First-principles data

Experimentally, InSe (gamma, layered, R3m) has an optical gap of 1.9 eV (few layers, 2 layers, photoluminescence). Within HSE06@PBE, a sheet of InSe (R3m) (2 layers) is found to have a theoretical band gap of 1.67 eV.
GaInAl3As5 (#6) was studied in HSE, where its theoretical band gap equals 1.70 eV.
Within LDA, Sn2SeTe (#12) (remark: doubtful: the gap is so narrow that the bands may be crossed or inverted) is found to have a theoretical band gap of 0.11 eV.
In the lab, SnSSe (alloy, P-3m1) shows a band gap of 1.59 eV (nanostructure, diffuse reflectance). Within LDA, a two-dimensional structure of 1T-SnSSe (2 layers) is found to have a theoretical band gap of 0.68 eV.